First-principles data

According to MACE-MPA-0 (machine-learned potential), Pd$_{4}$Au$_{3}$Ag in C2/m has a bulk modulus of 139 GPa.
According to DFT-PBE, Zn$_{3}$S$_{2}$Te in I$\bar{4}$m2 (biaxially strained by -1.5% in the (001) plane) has a calculated smallest direct gap of 1.023 eV.
According to PW91, R-niobium pentoxide (under uniaxial strain of -1% in the [100] direction) has a hole mass (harmonic mean over directions) of 2.054 m_e, an energy relative to the unstrained cell of 0.830 meV/atom and a uniaxial stress, positive in tension of -1.704 GPa.
At the PET-MAD-S 1.6 (machine-learned potential) level, ordered In$_{0.5}$Sc$_{0.5}$N in P3m1 shows a volume of 15.0 Å³ per atom.
At the DFT-PBE level, LuBa$_{2}$Cu$_{3}$O$_{6}$ in P4/mmm (under uniaxial strain of +0.8% in the [001] direction) (remark: doubtful) shows a density of states within about 0.4 eV of the Fermi level of 0.262 states/eV per atom.
At the r2SCAN+rVV10 level, ordered InSe$_{0.5}$S$_{0.5}$ in P$\bar{6}$m2 (ordered P$\bar{6}$m2 structure with 0% unlike-atom pairs) (remark: doubtful: it includes the strain energy of another functional's geometry) shows an energy relative to the P-6m2 order with 33% unlike pairs of -0.441 meV/atom.
According to DFT-PBE, cubic cadmium telluride (biaxially strained by -1.2% in the (001) plane) has a volume of 35.9 Å³ per atom. When unstrained CdTe (F-43m) is measured, the volume is 34.01 Å³/atom (diffraction).
According to SevenNet-l3i5 (machine-learned potential), Ba$_{2}$PbSnO$_{6}$ in P4/mmm (remark: without LO-TO splitting) has a highest zone-center phonon frequency of 593 cm⁻¹.